Calculated properties

Q: What does r2SCAN+SOC give for ordered Hf0.8Zr0.2Ag in No. 123?
A: The volume is 19.3 Å³ per atom.

Task: estimate the r2SCAN+SOC result for Ag5Al2 in No. 139 (at 2.5 GPa).
Answer: volume 16.1 Å³ per atom

Task: estimate the MACE-MPA-0 (machine-learned potential) result for CsAuHgSe2 in No. 67.
Answer: volume 34.8 Å³ per atom

Task: estimate the r2SCAN+D3(BJ) result for Zr3Te2 in I4/mmm.
Answer: volume 25.4 Å³ per atom

Q: What does PBEsol give for K2BaIrO5 in No. 71 ((001) biaxial strain, ε = -0.5%)?
A: The volume is 15.4 Å³ per atom.

Task: estimate the r2SCAN result for V2FeIr3 in No. 65 (remark: doubtful).
Answer: volume 13.5 Å³ per atom

Task: estimate the r2SCAN result for bismuth(III) selenide in No. 159.
Answer: volume 30.8 Å³ per atom
Measurements on Bi2Se3 (R-3m) find a volume of 28.38 Å³/atom (diffraction).

Q: What does HSE06 give for Rh3Ni3Ru2Al8 in No. 123 ((001) biaxial strain, ε = +0.5%)?
A: The volume is 12.7 Å³ per atom.

Task: estimate the r2SCAN result for Ga2Al2NAs3 in No. 115.
Answer: volume 19.5 Å³ per atom

Task: estimate the rVV10 result for Si2H6O2S in No. 63 (remark: doubtful: two programs disagree under rVV10).
Answer: volume 13.2 Å³ per atom

Task: estimate the PBEsol result for UVC2 in No. 62 (+1.5% [001] uniaxial strain).
Answer: volume 11.6 Å³ per atom

Q: What does Stillinger-Weber (force field) give for Cd8SeS3Te4 in No. 6?
A: The volume is 29.5 Å³ per atom.

Q: What does CHGNet 0.3.0 (machine-learned potential) give for CoN in F-43m (-1% biaxial strain in the (110) plane)?
A: The volume is 9.6 Å³ per atom.

Q: What does HSE06 give for tetragonal β-bismuth(III) oxide?
A: The volume is 17.6 Å³ per atom.
When it is measured, the volume is 16.88 Å³/atom (diffraction).

Task: estimate the HISS+SOC result for PdPt3In4 in No. 229.
Answer: volume 17.4 Å³ per atom

Task: estimate the PBEsol result for Co3Sn2Sb in No. 123.
Answer: volume 15.1 Å³ per atom